Calculated properties

Within DFT (PBEsol), the InGaAlAs₃(100) surface (space group Imm2) (slab thickness = 8.2 Å) is found to have a calculated smallest direct gap of 1.105 eV.

Within DFT (PBE), the GaAlN₂(100) surface (space group Pmn2₁) (slab thickness = 4.8 Å) is found to have a calculated smallest direct gap of 1.561 eV.

the BaZn₂As₂(010) surface (space group Pnma) (slab thickness = 8.4 Å) was studied in DFT-LDA, where its calculated smallest direct gap equals 0.677 eV.

Within DFT (PBE), the (010) surface of HfSiO₄ (hafnium silicate) (space group Cmmm) (slab thickness = 13.1 Å) is found to have a calculated smallest direct gap of 1.639 eV.

the α-quartz silica(0001) surface (space group P3₁21) (slab thickness = 9.2 Å) was studied in HSE03, where its calculated smallest direct gap equals 4.982 eV. When bulk SiO2 (P42/mnm) is measured, the optical gap is 8.75 eV (single crystal, 290 K, optical absorption threshold).

Within HSE06 hybrid DFT, Bi₃SbSe₃Te₃ (space group Pm) is found to have a calculated smallest direct gap of 0.374 eV.

Within HSE06 hybrid DFT, the (100) surface of ZrTiO₄ (zirconium titanate) (space group I4̄m2) (slab thickness = 7.8 Å) is found to have a calculated smallest direct gap of 4.846 eV. In the lab, bulk ZrTiO4 (alloy, Pbcn) shows a band gap of 3.65 eV (diffuse reflectance at room temperature).

the ScAlN₂(112̄0) surface (space group P3m1) (slab thickness = 5.0 Å) was studied in DFT (PBE), where its calculated smallest direct gap equals 1.756 eV.

the Ga₃AlP₂As₂(010) surface (space group Cm) (slab thickness = 3.9 Å) was studied in HSE06@PBE, where its calculated smallest direct gap equals 2.669 eV.

Within HSE06 hybrid DFT, lonsdaleite silicon is found to have a calculated smallest direct gap of 1.653 eV. As measured, Si (phase not stated) has a smallest direct gap of 3.4 eV (4.2 K, at Γ point).

Within vdW-DF, the Al₂NP(112̄0) surface (space group R3m) (slab thickness = 3.5 Å) is found to have a calculated smallest direct gap of 2.876 eV.

Within DFT (PBEsol), the MgCdZn₂O₄(112̄0) surface (space group P3m1) (slab thickness = 6.6 Å) is found to have a calculated smallest direct gap of 1.279 eV.

Within HSE06 hybrid DFT, GeBiSbTe₄ (space group C2/m) is found to have a calculated smallest direct gap of 0.712 eV. In experiments on GeBiSbTe4 (trigonal, R-3m), the band gap is 0.2 eV.

Within HSE06@PBE, the Li₃Ga₂AlO₆(100) surface (space group C2/m) (slab thickness = 8.6 Å) is found to have a calculated smallest direct gap of 3.865 eV.

the β-silicon carbide(110) surface (9.2 Å film with H-terminated surfaces) was studied in WC, where its calculated smallest direct gap equals 1.954 eV. Experimentally, bulk SiC (3C, F-43m) has a smallest direct gap of 6.0 eV (298 K).

A slab cut parallel to the (0001) plane of Si₃N₄ (silicon nitride) (ca. 7 Å thick, outermost nitrogen exchanged for phosphorus) was studied in DFT-LDA, where its calculated smallest direct gap equals 1.625 eV.

Within AM05, B3 magnesium oxide is found to have a calculated smallest direct gap of 3.419 eV. Experimentally, MgO (Fm-3m) has a band gap of 7.67 eV (ground-state structure, not zinc-blende).

A freestanding sheet of WMoS₃Se (space group Cm) (number of layers: 2) was studied in PBE+D3(BJ), where its calculated smallest direct gap equals 1.186 eV.

Within HSE06 hybrid DFT, a freestanding sheet of BiSb₃Se₂Te₄ (space group Cm) (1-layer-thick film) is found to have a calculated smallest direct gap of 1.361 eV.

The (11-20) surface of GaAlB2N4 (space group P3m1) (4.3 Å film) was studied in HSE06@PBE, where its calculated smallest direct gap equals 2.767 eV.

Within HSE06@PBE, the LiInAsCl(112̄0) surface (space group R3m) (slab thickness = 6.3 Å) is found to have a calculated smallest direct gap of 1.799 eV.

GeSiN₂O (space group P2₁) was studied in DFT (PBEsol), where its calculated smallest direct gap equals 3.727 eV.

A sheet of In3Ga3Se2Te4 (space group Cm) (2 layers) was studied in HSE06@PBE, where its calculated smallest direct gap equals 1.625 eV.

The (11-20) surface of InGaS3 (space group R3c) (9.5 Å film) was studied in optB88-vdW, where its calculated smallest direct gap equals 1.001 eV. In experiments on bulk InGaS3 (P61), the band gap is 2.73 eV (imaging spectroscopic ellipsometry).

GeSc₂SeTe₃ (space group Imm2) was studied in HSE06 hybrid DFT, where its calculated smallest direct gap equals 1.029 eV.

Within PBE+D3, a freestanding sheet of 1T-tin diselenide (space group P3̄m1) (number of layers: 4) is found to have a calculated smallest direct gap of 0.919 eV. In experiments on bulk SnSe2 (P-3m1), the smallest direct gap is 1.62 eV (optical measurement).

Within DFT-LDA, a freestanding sheet of Hf₂ZrSe₆ (space group P3̄1m) (number of layers: 2) is found to have a calculated smallest direct gap of 1.102 eV.

A slab cut parallel to the (110) plane of YSc₂N₃ (film thickness ~9 Å, {100}-oriented with respect to the parent cubic axes, In in place of the outermost Y) was studied in DFT (PBEsol), where its calculated smallest direct gap equals 0.412 eV.

Within HSE06 hybrid DFT, WMoSSe₃ (space group Cm) is found to have a calculated smallest direct gap of 1.837 eV.

Within PBEsol+D3(BJ), the Zn₂SSe(112̄0) surface (space group P3m1) (slab thickness = 9.9 Å) is found to have a calculated smallest direct gap of 2.050 eV.

Within HSE06@PBE, a slab cut parallel to the (112̄0) plane of MgZnSe₂ (ca. 8 Å thick, outermost selenium exchanged for tellurium) is found to have a calculated smallest direct gap of 3.284 eV.

Within DFT-LDA, the In₅PAs₄(100) surface (space group I4̄m2) (slab thickness = 8.6 Å) is found to have a calculated smallest direct gap of 0.818 eV.